- rock-salt BaS: revTPSS C33 97.2 GPa, C44 18.0 GPa, C66 18.0 GPa
- kagome Bi₅CsTi₃: vdW-DF-cx C33 26.1 GPa, C44 13.3 GPa, C66 26.5 GPa
- perovskite YTiO3 (Pnma): r2SCAN+U C33 290 GPa, C44 70.7 GPa, C66 94.7 GPa
- inyoite (CaB₃O₃(OH)₅·4H₂O): r2SCAN C33 51.3 GPa, C44 19.8 GPa, C66 13.6 GPa
- delta-NNb: MS2 C33 730 GPa, C44 76.1 GPa, C66 76.1 GPa; vs observed: C44 = 117 GPa (295 K, neutron scattering)
- β-CSi: r2SCAN+D3 C33 418 GPa, C44 266 GPa, C66 266 GPa; vs observed: C44 = 256 GPa (cubic)
- BaTiSi3O9 (P-6c2): HSE06 C33 227 GPa, C44 60.0 GPa, C66 64.0 GPa
- AlN₃Ti₄ MAX phase: HSE06+D3 C33 449 GPa, C44 202 GPa, C66 183 GPa
- alpha-AgGaO2 (R-3m): optB86b-vdW C33 416 GPa, C44 14.2 GPa, C66 75.7 GPa
- paraelectric CsH₂O₄P: vdW-DF3-opt2 C33 41.9 GPa, C44 10.4 GPa, C66 10.4 GPa
- half-Heusler BiErPd: LDA C33 159 GPa, C44 48.2 GPa, C66 48.2 GPa
- monoclinic LaO₄P: PBEsol C33 179 GPa, C44 45.8 GPa, C66 45.9 GPa
- Si₂Zr (Cmcm): B3LYP (remark: perhaps far from converged in the k-mesh) C33 284 GPa, C44 94.2 GPa, C66 98.8 GPa
- rock-salt BaSe (Fm3̄m): optB88-vdW C33 92.0 GPa, C44 15.2 GPa, C66 15.2 GPa
- La₃S₄ (I4̄3d): BEEF-vdW C33 108 GPa, C44 27.0 GPa, C66 27.0 GPa
- Bi₂MnTe₄ (R3̄m): PBE C33 9.9 GPa, C44 6.1 GPa, C66 18.5 GPa
- Ca₃Fe₂O₁₂Si₃ (Ia3̄d): HSEsol C33 297 GPa, C44 85.1 GPa, C66 85.1 GPa; vs observed: C44 = 85 GPa (andradite, garnet, single crystal, 298 K, 96 mol% andradite)
- AlAs: OFR2 C33 114 GPa, C44 54.7 GPa, C66 54.7 GPa; vs observed: C44 = 59.5 GPa (zinc blende, 300 K)
- CaZn2 (Imma): OFR2 C33 77.2 GPa, C44 25.6 GPa, C66 19.2 GPa
- rock-salt SeSr (Fm3̄m): r2SCAN C33 103 GPa, C44 23.0 GPa, C66 23.0 GPa
- o-C₃Fe₇ (Pnma): HSE06 (remark: it relaxed far from the starting structure; perhaps far from converged in the k-mesh) C33 265 GPa, C44 73.8 GPa, C66 65.2 GPa
- γ′-AlNi₃ (Pm3̄m): revPBE C33 234 GPa, C44 126 GPa, C66 126 GPa; vs observed: C44 = 125.8 GPa (cubic L12, single crystal)
- ClNaO₃ (P2₁3): BLYP C33 39.6 GPa, C44 11.3 GPa, C66 11.3 GPa; vs observed: C44 = 11.6 GPa (cubic, single crystal, 298 K)
- zinc-blende GaP (F-43m): rev-vdW-DF2 C33 126 GPa, C44 64.7 GPa, C66 64.7 GPa; vs observed: C44 = 70.47 GPa (single crystal, 300 K)